{"formula": "rock salt lithium iodide", "case": "at a pressure of 3 GPa", "xc": "DFT (r2SCAN)", "lattice constant a [Å]": 5.783, "density [g/cm³]": 4.596, "mean distance to the nearest neighbour [Å]": 2.892, "shortest distance from I to its first shell of neighbours [Å]": 2.892, "longest distance from I to its first shell of neighbours [Å]": 2.892, "change in volume [%]": -10.21, "experimental value": "LiI (NaCl structure, Fm-3m) at ambient pressure: density = 4.061 g/cm³ (298 K, X-ray density, X-ray diffraction); LiI (rock salt, Fm-3m) at ambient pressure: a = 6 Å (X-ray diffraction)"}
{"formula": "SrCaTiO4", "sg": "I4mm", "xc": "DFT (PBE)", "lattice constant a [Å]": 3.888, "lattice constant c [Å]": 12.32, "density [g/cm³]": 4.273, "mean distance to the nearest neighbour [Å]": 2.078, "shortest distance from Sr to its first shell of neighbours [Å]": 2.388, "longest distance from Sr to its first shell of neighbours [Å]": 2.759}
{"formula": "y-yttrium disilicate", "xc": "DFT (PBEsol)", "lattice constant a [Å]": 5.033, "lattice constant b [Å]": 8.037, "lattice constant c [Å]": 7.330, "density [g/cm³]": 4.099, "mean distance to the nearest neighbour [Å]": 1.730, "β of the conventional cell [°]": 109.0, "experimental value": "a = 5.036, b = 8.065, c = 7.327 Å (single crystal, single-crystal X-ray diffraction, on the paper's own axes); Y2Si2O7 (keiviite, monoclinic, thortveitite group, C2/m): density = 4.05 g/cm³"}
{"formula": "SnCu2Ag", "sg": "P-6m2, no. 187", "case": "under biaxial strain of +0.8% in the (0001) plane", "xc": "DFT (r2SCAN)", "lattice constant a [Å]": 4.150, "lattice constant c [Å]": 4.810, "density [g/cm³]": 8.186, "mean distance to the nearest neighbour [Å]": 2.541, "shortest distance from Cu to its first shell of neighbours [Å]": 2.400, "longest distance from Cu to its first shell of neighbours [Å]": 2.682}
{"formula": "ordered PtNiGe0.5Si1.5", "sg": "Pm, no. 6", "xc": "DFT (PBE)", "lattice constant a [Å]": 5.449, "lattice constant b [Å]": 3.508, "lattice constant c [Å]": 5.935, "density [g/cm³]": 9.727, "mean distance to the nearest neighbour [Å]": 2.350, "β of the conventional cell [°]": 90.37}
{"formula": "Ni3PtFe4", "sg": "C2/m, no. 12", "case": "under biaxial strain of +1% in the (001) plane", "xc": "DFT (PBEsol)", "lattice constant a [Å]": 8.905, "lattice constant b [Å]": 5.103, "lattice constant c [Å]": 4.377, "density [g/cm³]": 10.59, "mean distance to the nearest neighbour [Å]": 2.494, "shortest distance from Pt to its first shell of neighbours [Å]": 2.552}
{"formula": "Y2GeMoS8", "sg": "I-4m2, no. 119", "case": "under biaxial strain of -1% in the (001) plane", "xc": "DFT (PBEsol)", "lattice constant a [Å]": 8.814, "lattice constant c [Å]": 7.382, "density [g/cm³]": 3.491, "mean distance to the nearest neighbour [Å]": 2.290, "shortest distance from Mo to its first shell of neighbours [Å]": 2.169, "longest distance from Mo to its first shell of neighbours [Å]": 2.169}
{"formula": "Nb2TaN3", "sg": "C2/m, no. 12", "case": "at a pressure of 10 GPa", "xc": "DFT (r2SCAN)", "lattice constant a [Å]": 13.55, "lattice constant b [Å]": 3.064, "lattice constant c [Å]": 6.169, "density [g/cm³]": 10.80, "mean distance to the nearest neighbour [Å]": 2.139, "shortest distance from Ta to its first shell of neighbours [Å]": 2.073}
{"formula": "W3N8", "sg": "Cmmm, no. 65", "case": "under biaxial strain of -0.5% in the (100) plane", "xc": "DFT (PBE)", "lattice constant a [Å]": 6.685, "lattice constant b [Å]": 10.36, "lattice constant c [Å]": 3.883, "density [g/cm³]": 8.197, "mean distance to the nearest neighbour [Å]": 1.961, "shortest distance from W to its first shell of neighbours [Å]": 1.942}
{"formula": "ordered Ta0.5Nb0.5P", "sg": "Imm2, no. 44", "case": "under biaxial strain of +1.2% in the (010) plane", "xc": "DFT (PBE)", "lattice constant a [Å]": 3.373, "lattice constant b [Å]": 3.314, "lattice constant c [Å]": 11.56, "density [g/cm³]": 8.630, "mean distance to the nearest neighbour [Å]": 2.549, "shortest distance from Ta to its first shell of neighbours [Å]": 2.544}
{"formula": "ilmenite-type lithium niobate", "sg": "R-3, no. 148", "xc": "DFT (r2SCAN)", "lattice constant a [Å]": 5.209, "lattice constant c [Å]": 14.22, "density [g/cm³]": 4.408, "mean distance to the nearest neighbour [Å]": 1.936, "experimental value": "a = 5.212, c = 14.356 Å (powder, Powder X-ray Rietveld refinement); LiNbO3 (ilmenite, R3c): density = 4.628 g/cm³ (single crystal)"}
{"formula": "Ag5AsBr2", "sg": "R-3m", "xc": "DFT (PBEsol)", "lattice constant a [Å]": 4.348, "lattice constant c [Å]": 32.58, "density [g/cm³]": 7.230, "mean distance to the nearest neighbour [Å]": 2.695, "shortest distance from Br to its first shell of neighbours [Å]": 2.893, "longest distance from Br to its first shell of neighbours [Å]": 3.215}